Simulation summary

We ran rVV10 on GeCr2SiTe6 (space group R3) and found that its lattice parameter along the a axis is 6.939 angstrom and its length of lattice vector c is 20.66 angstrom.
We ran PBE+D3(BJ) on Zn substituting for In in InGaSSe (space group R3m) (1 in 7) and found that its lattice parameter along the a axis is 3.821 angstrom, its length of lattice vector c is 23.43 angstrom, its average nearest-neighbor distance at the 4-coordinate dopant site is 2.382 angstrom and its ΔV_atom/V_atom is -2.210 %.
We ran r²SCAN on an O-for-N substitution (next to 1 Hf, 1 Ti and 4 Zr) in HfZr₂Ti₂N₅ (space group Cm) (1 out of 15) and found that its lattice parameter along the a axis is 10.46 angstrom, its unit-cell parameter b is 3.152 angstrom, its length of lattice vector c is 7.719 angstrom, its average nearest-neighbor distance at the 6-coordinate dopant site is 2.326 angstrom and its ΔV_atom/V_atom is 0.090 %.
When Sb substituting for Ge in Cu2GeSe3 (space group Cm) (1 in 5) is calculated with PBE, the lattice parameter along the a axis is 6.938 angstrom, the unit-cell parameter b is 11.89 angstrom, the length of lattice vector c is 4.114 angstrom, the average nearest-neighbor distance at the 4-coordinate dopant site is 2.730 angstrom and the ΔV_atom/V_atom is 1.754 %.
We ran r²SCAN on Ti substituting for Zr in C15 ZrV2 (space group Fd-3m) (1 in 8) and found that its lattice parameter along the a axis is 7.310 angstrom, its average nearest-neighbor distance at the 16-coordinate dopant site is 3.005 angstrom and its ΔV_atom/V_atom is -1.052 %.
Experiment gives CdSnP2 (I-42d) a = 5.9, c = 11.52 Å and a density of 4.86 g/cm³ (chalcopyrite, from lattice constants). When chalcopyrite CdSnP2 (space group I-42d) is calculated with PBE, the lattice parameter along the a axis is 5.979 angstrom, the length of lattice vector c is 11.72 angstrom, the ρ_calc is 4.646 g/cm³, the average nearest-neighbor distance ⟨dNN⟩ is 2.561 angstrom and the average distance between Cd and its 4 nearest neighbours is 2.594 angstrom.
We ran PBE on a Cu-for-Pd substitution (next to 3 Ni and 9 Pd) in NiPd (space group P3̄m1) (dopant: Cu, 8.33%) and found that its lattice parameter along the a axis is 2.669 angstrom, its length of lattice vector c is 12.81 angstrom, its average nearest-neighbor distance at the 12-coordinate dopant site is 2.682 angstrom and its ΔV_atom/V_atom is -1.100 %.
When a Br-for-S substitution (site 4 of 4) in Sn₂S₂SeTe (space group P1) (1 out of 8) is calculated with r2SCAN+D3(BJ), the lattice parameter along the a axis is 3.850 angstrom, the unit-cell parameter b is 6.650 angstrom, the length of lattice vector c is 13.25 angstrom, the average nearest-neighbor distance at the 3-coordinate dopant site is 2.938 angstrom and the ΔV_atom/V_atom is 2.834 %.
When InMn2AlGe2 (space group P4mm) is calculated with PBE, the lattice parameter along the a axis is 4.007 angstrom and the length of lattice vector c is 6.117 angstrom.
When an Ag-for-Mg substitution in Rb₂Mg₂SbBi (space group P4mm) (1 out of 8) is calculated with PBE, the lattice parameter along the a axis is 4.934 angstrom, the length of lattice vector c is 8.787 angstrom, the average nearest-neighbor distance at the 4-coordinate dopant site is 3.017 angstrom and the ΔV_atom/V_atom is -0.674 %.
When W₂MoO₉ (space group Cmmm) is calculated with PBEsol, the lattice parameter along the a axis is 7.407 angstrom, the unit-cell parameter b is 12.80 angstrom, the length of lattice vector c is 3.803 angstrom, the ρ_calc is 5.598 g/cm³, the average nearest-neighbor distance ⟨dNN⟩ is 1.901 angstrom and the average distance between O and its 2 nearest neighbours is 1.903 angstrom.
We ran PBE+D3(BJ) on NbWSe₄ (space group P6̄m2) and found that its lattice parameter along the a axis is 3.349 angstrom and its length of lattice vector c is 12.66 angstrom.